1. Cu<sub>2</sub>InGaO<sub>4</sub> (C2/m), at 5 GPa: r²SCAN (remark: without LO-TO splitting) top zone-centre optical mode 724 cm^-1
2. Cd<sub>2</sub>AgIn (F-43m): GGA-PBEsol (remark: without LO-TO splitting) top zone-centre optical mode 108 cm^-1
3. CaFeH<sub>3</sub> (Pm-3m): GGA-PBEsol formation enthalpy -0.4 eV per atom
4. cadmium metastannate (C2/m), +1.2% uniaxial strain along [010]: r²SCAN length of lattice vector a 12.10 Å, cell parameter along the b axis 3.295 Å, unit cell dimension c 7.218 Å, mass density 6.738 g/cc, mean nearest-neighbor separation 2.054 Å, shortest Sn nearest-neighbour distance 1.984 Å; vs experiment: unstrained CdSnO3 (perovskite type, Pnma): density = 7.615 g/cm³ (X-ray cell volume)
5. ordered Hf<sub>0.25</sub>Ti<sub>0.75</sub>O<sub>2</sub> (C222): r²SCAN (remark: without LO-TO splitting) top zone-centre optical mode 843 cm^-1
6. Zn8S5Se3 (P3m1), -2% biaxial strain in the (0001) plane: r²SCAN hole effective mass (harmonic mean over directions) 0.444 m_0, strain-induced change in total energy 8.466 meV per atom, mean biaxial stress (tension positive) -3.234 GPa
7. Pb<sub>2</sub>FeNbO<sub>6</sub> (P4/mmm), +1.2% biaxial strain in the (001) plane: GGA-PBE (remark: not the ground state) length of lattice vector a 4.036 Å, unit cell dimension c 8.095 Å, mass density 8.302 g/cc, mean nearest-neighbor separation 2.139 Å, shortest Pb nearest-neighbour distance 2.685 Å, maximum first-shell bond length around lead 3.042 Å; vs experiment: unstrained PbNb0.5Fe0.5O3 (alloy, rhombohedral perovskite, R3m): density = 8.47 g/cm³ (ceramic, 298 K, X-ray density, X-ray diffraction)
8. ordered Hg<sub>0.25</sub>Zn<sub>0.75</sub>S (Pm), +2% biaxial strain in the (010) plane: GGA-PBEsol (remark: without LO-TO splitting) top zone-centre optical mode 328 cm^-1
9. Ga<sub>3</sub>PAs<sub>2</sub> (P3m1), P3m1 order with 17% unlike pairs: GGA-PBE volume per atom 23 Å^3/atom
10. ReSSe (P-3m1): r²SCAN electronic DOS in a window of about ±0.2 eV centered on the Fermi energy 0.644 states/eV per atom
11. AgAl<sub>5</sub>S<sub>8</sub> (F-43m), at 6 GPa: PET-OMat-S+D3(BJ) (machine-learned potential) volume per atom 17 Å^3/atom
12. Mo2SeTe3 (P3m1): rVV10 (remark: without LO-TO splitting) top zone-centre optical mode 295 cm^-1
13. Pd<sub>3</sub>In<sub>2</sub>MnO<sub>8</sub> (P-1): PBE+U length of lattice vector a 5.704 Å, cell parameter along the b axis 6.119 Å, unit cell dimension c 6.258 Å
14. CaCdS2O8 (Amm2), -1.2% uniaxial strain along [100]: GGA-PBEsol length of lattice vector a 6.846 Å, cell parameter along the b axis 6.905 Å, unit cell dimension c 6.245 Å, mass density 3.877 g/cc, mean nearest-neighbor separation 1.614 Å, shortest O nearest-neighbour distance 1.479 Å
15. NiCu<sub>3</sub> (Cmmm): GGA-PBE (remark: doubtful: it includes the strain energy of another functional's geometry) formation enthalpy 0.0 eV per atom
16. ordered Zr<sub>0.25</sub>Hf<sub>0.75</sub>O<sub>2</sub> (Cm): GGA-PBE (remark: doubtful: the result may have an error that comes from the set-up or the analysis) average Hf-site bond length (first coordination sphere) 2.073 Å
17. Ca122 (I4/mmm), on the lattice of CaPd2As2: RPBE calculated band gap 0.0 eV
18. PbAs<sub>2</sub>S<sub>4</sub> (Pnma), -1.5% uniaxial strain along [001]: GGA-PBE volume per atom 23 Å^3/atom; vs experiment: unstrained PbAs2S4 (Pnma): volume = 23.16 Å³/atom (diffraction)
19. Pb<sub>3</sub>Se<sub>2</sub>Te (C2/c): GGA-PBE formation enthalpy -0.5 eV per atom
20. PtNiAgCu<sub>5</sub> (Pmm2), +1.5% uniaxial strain along [001]: GGA-PBEsol electronic DOS in a window of about ±0.2 eV centered on the Fermi energy 0.468 states/eV per atom, strain-induced change in total energy 0.671 meV per atom, axial stress under uniaxial loading (tensile positive) 1.220 GPa
21. Sr<sub>2</sub>HfZrO<sub>6</sub> (P2<sub>1</sub>/c), +0.8% biaxial strain in the (001) plane: r²SCAN length of lattice vector a 8.253 Å, cell parameter along the b axis 5.827 Å, unit cell dimension c 5.775 Å, mass density 6.469 g/cc, mean nearest-neighbor separation 2.180 Å, shortest Zr nearest-neighbour distance 2.096 Å
22. TaWMo<sub>2</sub>Se<sub>8</sub> (P-6m2), -2.4% biaxial strain in the (0001) plane: GFN1-xTB (tight binding) volume per atom 19 Å^3/atom
23. GaAl<sub>3</sub>PAs<sub>3</sub> (R3m), +2% biaxial strain in the (0001) plane: GGA-PBE strain along the (0001) plane normal -0.911 %
24. Si<sub>5</sub>C<sub>7</sub> (Amm2): LDA volume per atom 13 Å^3/atom
25. Ag2GeO2 (C2/c): GGA-PBE formation enthalpy -0.5 eV per atom
26. delta-tungsten mononitride, +1.5% uniaxial strain along [11-20]: r²SCAN lowest q = 0 optical phonon frequency ν<sub>opt</sub> (minus sign if imaginary) 468.4 cm^-1
27. ordered In<sub>0.5</sub>Ga<sub>0.5</sub>N (R3m): GFN1-xTB (tight binding) lowest q = 0 optical phonon frequency ν<sub>opt</sub> (minus sign if imaginary) 77.24 cm^-1
28. BaPbHf<sub>2</sub>O<sub>6</sub> (Amm2): WC calculated band gap 3.8 eV
29. In<sub>3</sub>PAsSb (Cm), +1.2% biaxial strain in the (100) plane: GGA-PBE volume per atom 32 Å^3/atom
30. CaCuOTe (Cmcm): MACE-MPA-0 (machine-learned potential) (remark: without LO-TO splitting) top zone-centre optical mode 464 cm^-1
31. HfZrGe<sub>2</sub>O<sub>8</sub> (Cm), on the lattice of HfZrTi2O8: r²SCAN mean nearest-neighbor separation 1.890 Å, average distance from the Ge site to its 5 nearest neighbors 1.918 Å
32. ordered Hf<sub>0.25</sub>Zr<sub>0.75</sub>O<sub>2</sub> (P2): GGA-PBE volume per atom 13 Å^3/atom